DFT results

Calculations on Ca₂LaTaO₆ in No. 148 ((0001)-plane biaxial strain: -1.6%) with DFT (r2SCAN) yield a lowest optical phonon at the zone centre (negative if imaginary) of 117.8 cm⁻¹, a mean electronic relative permittivity of 4.064, a long-wavelength refractive index (mean over directions) of 2.016 and a birefringence (extraordinary less ordinary index) of 0.005.
With optB88-vdW, we obtain for YAl2GaN4 in Pmm2 a calculated band gap of 1.95 eV.
Calculations on Cu₄Mg₂SiGeS₈ in No. 6 with DFT-PBEsol yield an energy of formation of -0.70 eV/atom.
With PET-OMat-S (machine-learned potential), we obtain for NaSbSe₂ in No. 166 ((112̄0)-plane biaxial strain: +0.75%) a lowest optical phonon at the zone centre (negative if imaginary) of 55.40 cm⁻¹.
When Zr3N4 (Pnma) is measured, the Young's modulus is 171.5 GPa (film, mean of five paired hardness and modulus readings). With DFT (r2SCAN), we obtain for Zr3N4 in C2/m a shear modulus (Hill average) of 115.3 GPa, a Young's modulus (Hill average) of 288.6 GPa, a Poisson's ratio (Hill average) of 0.252, a longitudinal speed of sound in a polycrystal of 7.774 km/s and a transverse speed of sound in a polycrystal of 4.478 km/s.
With HSE12s, we obtain for LiBa₂CuBi₂ in No. 187 a calculated band gap of 0.53 eV.
With r2SCAN+D4, we obtain for SrCu2O2 in I41/amd (+0.8% uniaxial strain along [110]) a static permittivity of 13.5.
With r2SCAN+rVV10, we obtain for HfSSe in No. 156 a volume of 23.7 Å³/atom.
Calculations on MoFe₃Si₂ in No. 123 (uniaxial [001] strain of +0.8%) with MACE-MPA-0 (machine-learned potential) yield a lowest optical phonon at the zone centre (negative if imaginary) of 96.03 cm⁻¹.
With DFT-PBEsol, we obtain for MgCdZn₃S₅ in No. 160 a lowest optical phonon at the zone centre (negative if imaginary) of 33.34 cm⁻¹, a mean electronic relative permittivity of 5.709, a long-wavelength refractive index (mean over directions) of 2.389 and a birefringence (extraordinary less ordinary index) of -0.014.
Calculations on InMnSn in No. 129 with AM05 yield a volume of 20.1 Å³/atom.
Calculations on Ca6Se3S2 in C2/m with N12-SX yield a calculated band gap of 0.92 eV.
With hybrid DFT (HSE06), we obtain for In2Ga4PAs5 in Pmm2 (-1.2% uniaxial strain along [001]) (remark: without LO-TO splitting) a top optical phonon of 363 cm-1.
In experiments on BP (cubic, F-43m), the density is 2.97 g/cm³. Calculations on BP (boron phosphide) in No. 187 with r2SCAN+rVV10 yield a lattice constant a of 3.202 Å, a lattice constant c of 7.388 Å, a density of 2.115 g/cm³, a mean distance to the nearest neighbour of 1.849 Å, a shortest distance from P to its first shell of neighbours of 1.849 Å and a longest distance from P to its first shell of neighbours of 1.849 Å.
With DFT (r2SCAN), we obtain for Rh₄Sn₃Pb₅ in No. 215 (uniaxial [110] strain of +1.2%) a volume of 23.2 Å³/atom.
Calculations on ZrTi₂Ni₃Si₃ in No. 156 with hybrid DFT (HSE06) yield a calculated smallest direct gap of 1.434 eV.
Calculations on Ta₂ZrMoP₄ in No. 156 with DFT-PBEsol (remark: without LO-TO splitting) yield a top optical phonon of 413 cm-1.
With DFT-PBEsol, we obtain for Ga₃AlN₃Sb in No. 160 an elastic constant C33 of 199.7 GPa, an elastic constant C44 of 41.36 GPa, a Poisson's ratio (Hill average) of 0.350, a longitudinal speed of sound in a polycrystal of 5.567 km/s, a transverse speed of sound in a polycrystal of 2.674 km/s and an elastic Debye temperature of 365.3 K.
Calculations on Zn2Cd3S2Te3 in Imm2 with DFT (r2SCAN) yield a hole mass (harmonic mean over directions) of 0.410 m_e, a highest zone-centre vibration of the computed cell of 289.8 cm⁻¹ and an energy of mixing from Cd5S2Te3 and Zn5S2Te3 in the Imm2 structure of -2.838 meV/atom.
With PBEsol+D3(BJ), we obtain for K₄Na₂AsP in No. 187 a calculated band gap of 0.33 eV.
Calculations on CdGeBi₂ in No. 122 (lattice parameters set to CdPbBi₂ values) with DFT (r2SCAN) yield a lowest optical phonon at the zone centre (negative if imaginary) of 28.03 cm⁻¹.
With DFT-PBEsol, we obtain for TaS (tantalum monosulfide) in No. 187 (remark: without LO-TO splitting) a top optical phonon of 354 cm-1.
When unstrained Li3Sb (β, Fm-3m) is measured, the band gap is 1.25 eV. With DFT (r2SCAN), we obtain for cubic lithium antimonide ((001)-plane biaxial strain: +2%) a calculated band gap of 1.01 eV.
Calculations on GaAlPSb in P-4m2 with DFT-PBEsol yield an elastic constant C13 of 48.26 GPa, an elastic constant C33 of 101.8 GPa, an elastic constant C44 of 45.77 GPa, a Poisson's ratio (Hill average) of 0.263, a Vickers hardness (empirical estimate) of 5.618 GPa and a longitudinal speed of sound in a polycrystal of 5.212 km/s.